Q: What does PBEsol give for RuSi [Fm-3m] (remark: doubtful)?
A: The density of states within about 0.2 eV of the Fermi level is 0.254 states/eV per atom and the mean Fermi velocity is 2.979 10⁵ m/s.

Q: What does LDA give for CSi [Pmma]?
A: The density of states within about 0.2 eV of the Fermi level is 0.148 states/eV per atom.

Task: estimate the PBE+D3 result for CuSe [P4/nmm] (biaxial ε∥ = +1.6%, (001) plane).
Answer: density of states within about 0.2 eV of the Fermi level 0.737 states/eV per atom, energy relative to the unstrained cell 2.617 meV/atom and mean in-plane stress, positive in tension 1.240 GPa

Task: estimate the vdW-DF-cx result for N2SiZn [P-6m2].
Answer: density of states within about 0.2 eV of the Fermi level 0.271 states/eV per atom and mean Fermi velocity 5.077 10⁵ m/s

Task: estimate the PBEsol result for α-Sn [Fd-3m] (biaxial ε∥ = +1%, (001) plane).
Answer: density of states within about 0.2 eV of the Fermi level 0.070 states/eV per atom, energy relative to the unstrained cell 1.028 meV/atom and mean in-plane stress, positive in tension 0.583 GPa

Q: What does PBE give for FeNiPdPt [Pmmm] (uniaxial [001] strain of -2%)?
A: The density of states within about 0.2 eV of the Fermi level is 0.848 states/eV per atom, the mean Fermi velocity is 3.013 10⁵ m/s, the spin polarisation near the Fermi level is -56.86 %, the largest spin moment on one atom is 3.146 μB, the energy relative to the unstrained cell is 2.895 meV/atom and the uniaxial stress, positive in tension is -3.212 GPa.

Task: estimate the r2SCAN result for Co7Ni [Pmm2] (biaxial ε∥ = +0.75%, (001) plane).
Answer: density of states within about 0.2 eV of the Fermi level 0.800 states/eV per atom, spin polarisation near the Fermi level -70.20 %, largest spin moment on one atom 1.846 μB, energy relative to the unstrained cell 1.248 meV/atom and mean in-plane stress, positive in tension 2.491 GPa

Q: What does rSCAN give for BiCu2GeP [P4mm]?
A: The density of states within about 0.2 eV of the Fermi level is 0.316 states/eV per atom.

Q: What does PBE give for Cu3HgC [Pm-3m] (+2.4% biaxial strain in the (001) plane, other dimensions held)?
A: The density of states within about 0.2 eV of the Fermi level is 0.337 states/eV per atom, the energy relative to the unstrained cell is 13.13 meV/atom and the mean in-plane stress, positive in tension is 6.401 GPa.

Q: What does PBE give for Mn3NV [Pm-3m] (remark: doubtful)?
A: The density of states within about 0.2 eV of the Fermi level is 0.658 states/eV per atom.

Q: What does PBEsol give for AgCu2F3 [P-3m1] (remark: doubtful)?
A: The density of states within about 0.2 eV of the Fermi level is 0.637 states/eV per atom and the spin polarisation near the Fermi level is -63.00 %.

Q: What does PBE give for B2 MgAg [Pm-3m] (at 4 GPa)?
A: The density of states within about 0.2 eV of the Fermi level is 0.266 states/eV per atom and the mean Fermi velocity is 13.38 10⁵ m/s.

Task: estimate the PBEsol result for Ta2TiC3 [Immm].
Answer: density of states within about 0.2 eV of the Fermi level 0.302 states/eV per atom

Q: What does optB86b-vdW give for Co4HfSi4Zr [C2/m]?
A: The density of states within about 0.2 eV of the Fermi level is 0.519 states/eV per atom.

Q: What does SCAN give for NiPdSi2 [Pmn2_1] (constrained to the PdNiGe2 lattice)?
A: The density of states within about 0.2 eV of the Fermi level is 0.298 states/eV per atom.

Q: What does PBE+D3(BJ) give for CaIn2Si2 [P4mm] (uniaxial [001] strain of +1%)?
A: The density of states within about 0.2 eV of the Fermi level is 0.166 states/eV per atom, the energy relative to the unstrained cell is 0.461 meV/atom and the uniaxial stress, positive in tension is 0.536 GPa.

Q: What does PBEsol give for AgCoCu2 [P-6m2] (constrained to the AgCu2Al lattice)?
A: The density of states within about 0.2 eV of the Fermi level is 0.789 states/eV per atom, the mean Fermi velocity is 3.741 10⁵ m/s, the spin polarisation near the Fermi level is -57.00 %, the largest spin moment on one atom is 1.693 μB, the Drude plasma energy (mean over directions) is 6.238 eV and the Drude plasma energy (in the basal plane) is 6.204 eV.

Task: estimate the revPBE result for Nb3Mo3Al2 [R32] (+1% biaxial strain in the (0001) plane).
Answer: density of states within about 0.2 eV of the Fermi level 0.983 states/eV per atom, energy relative to the unstrained cell 2.658 meV/atom and mean in-plane stress, positive in tension 2.682 GPa

Task: estimate the SCAN result for Ni [Fm-3m].
Answer: density of states within about 0.2 eV of the Fermi level 1.123 states/eV per atom, mean Fermi velocity 3.811 10⁵ m/s, spin polarisation near the Fermi level -75.45 % and largest spin moment on one atom 0.845 μB
As measured, it has an ordered moment of 0.6 μB (for Ni, reduced to saturation at 0 K).

Q: What does PBE give for MnFePd6 [Fm-3m] (+3% biaxial strain in the (001) plane, other dimensions held)?
A: The density of states within about 0.2 eV of the Fermi level is 0.783 states/eV per atom and the largest spin moment on one atom is 3.837 μB.

Task: estimate the GFN1-xTB (tight binding) result for Ge [R-3] (at 8 GPa).
Answer: density of states within about 0.2 eV of the Fermi level 0.079 states/eV per atom and enthalpy relative to the diamond structure 55.00 meV/atom

Task: estimate the PBEsol result for Fe2NiPt [Cmmm] (uniaxial [001] strain of -2%).
Answer: density of states within about 0.2 eV of the Fermi level 0.631 states/eV per atom, mean Fermi velocity 4.368 10⁵ m/s, spin polarisation near the Fermi level -46.47 % and largest spin moment on one atom 2.786 μB

Task: estimate the LDA result for TlSbTe2 [P4/mmm].
Answer: density of states within about 0.2 eV of the Fermi level 0.580 states/eV per atom and mean Fermi velocity 7.523 10⁵ m/s

Task: estimate the r2SCAN+D4 result for CCd2K4S2 [P4/mmm] (at a pressure of 1.5 GPa).
Answer: density of states within about 0.2 eV of the Fermi level 0.455 states/eV per atom

Q: What does PBE give for Co2RhTa [P4/mmm]?
A: The density of states within about 0.2 eV of the Fermi level is 0.803 states/eV per atom and the mean Fermi velocity is 3.193 10⁵ m/s.

Task: estimate the PBEsol result for GaMnPt [P6_3/mmc].
Answer: density of states within about 0.2 eV of the Fermi level 0.576 states/eV per atom, spin polarisation near the Fermi level -30.84 % and largest spin moment on one atom 3.267 μB

Q: What does RPBE give for Ga2Hf3W3 [R32] (biaxial ε∥ = +0.5%, (0001) plane)?
A: The density of states within about 0.2 eV of the Fermi level is 1.022 states/eV per atom.

Q: What does PBEsol give for NbP2 [I4/mmm] (constrained to the NbAs2 lattice)?
A: The density of states within about 0.2 eV of the Fermi level is 0.497 states/eV per atom, the mean Fermi velocity is 7.622 10⁵ m/s, the shear modulus (Hill average) is 65.92 GPa, the Young's modulus (Hill average) is 147.7 GPa, the elastic constant C11 is 208.3 GPa and the elastic constant C12 is 34.87 GPa.

Q: What does r2SCAN give for Cu3PTe4 [I-42m] (biaxial ε∥ = +1%, (100) plane)?
A: The density of states within about 0.2 eV of the Fermi level is 0.159 states/eV per atom, the energy relative to the unstrained cell is 1.086 meV/atom and the mean in-plane stress, positive in tension is 0.695 GPa.

Task: estimate the LDA result for Mo2PtRh [Pmm2] (biaxial ε∥ = +1.6%, (100) plane).
Answer: density of states within about 0.2 eV of the Fermi level 0.913 states/eV per atom

Q: What does PBE give for Ge2LaNi2 [I4/mmm] (uniaxial [001] strain of -1%)?
A: The density of states within about 0.2 eV of the Fermi level is 0.768 states/eV per atom.

Task: estimate the LDA result for Co2Ir [P-3m1] (uniaxial [0001] strain of +2.4%) (remark: not the ground state).
Answer: density of states within about 0.2 eV of the Fermi level 1.420 states/eV per atom, mean Fermi velocity 3.037 10⁵ m/s, spin polarisation near the Fermi level -10.67 %, largest spin moment on one atom 1.435 μB, energy relative to the unstrained cell 9.095 meV/atom and uniaxial stress, positive in tension 10.54 GPa